Computed values

Compound & Space group & System & Method & Remark & Result & lab value \\
\hline
K2PtSeS & C2/c, No. 15 & - & HISS & - & calculated electronic band gap 2.71 eV & - \\
rutile-type ZrO2 & P42/mnm, No. 136 & - & PET-MAD-S 1.6 (machine-learned potential) & - & V/N 12.9 Å^3/atom & ZrO2 (P21/c): volume = 11.74 Å³/atom (diffraction) \\
Li2Na2HfTe4 & C222 & - & LDA & - & V/N 49.2 Å^3/atom & - \\
CuGeF6 & P-1, No. 2 & -1% biaxial strain in the (001) plane & PBEsol & without LO-TO splitting & maximum zone-center phonon frequency (no LO-TO splitting) 639 cm⁻¹ & - \\
Sr2PN & Cm, No. 8 & - & PBEsol & - & average DOS within approximately ±0.4 eV of the Fermi level 0.480 states/eV per atom; VRH shear modulus G 15.84 GPa; Hill-averaged Young's modulus 41.24 GPa; largest normal-mode wavenumber at the simulation cell's Brillouin-zone center 860.6 cm⁻¹; Poisson's ratio (Voigt–Reuss–Hill average) 0.301; vL (polycrystal) 3.946 km s⁻¹ & - \\
SnPb2Se3 & P-3m1, No. 164 & - & HSE06 & without LO-TO splitting & maximum zone-center phonon frequency (no LO-TO splitting) 156 cm⁻¹ & - \\
In4NP3 & P3m1 & - & r2SCAN+rVV10 & - & V/N 22.8 Å^3/atom & - \\
B3AsPSb & Cm, No. 8 & - & LDA & - & enthalpy of mixing ΔH_mix from the Imm2 end members B3As2Sb and B3P2Sb 2.389 meV atom⁻¹ & - \\
TaCrC & P3m1, No. 156 & +0.75% biaxial strain in the (11-20) plane & OFR2 & - & average DOS within approximately ±0.2 eV of the Fermi level 0.458 states/eV per atom; mean Fermi velocity ⟨vF⟩ 3.760 10⁵ m/s & - \\
Sc2YAlO6 & R-3, No. 148 & - & r2SCAN & - & V/N 11.8 Å^3/atom & - \\
GaInS2 & R3m, No. 160 & - & PBEsol & - & bulk modulus 58 GPa & - \\
Zr2MnRh & P4/mmm, No. 123 & - & PBEsol & doubtful: it relaxed to a cell whose proportions differ from the given one's by over 8% & average DOS within approximately ±0.4 eV of the Fermi level 0.503 states/eV per atom & - \\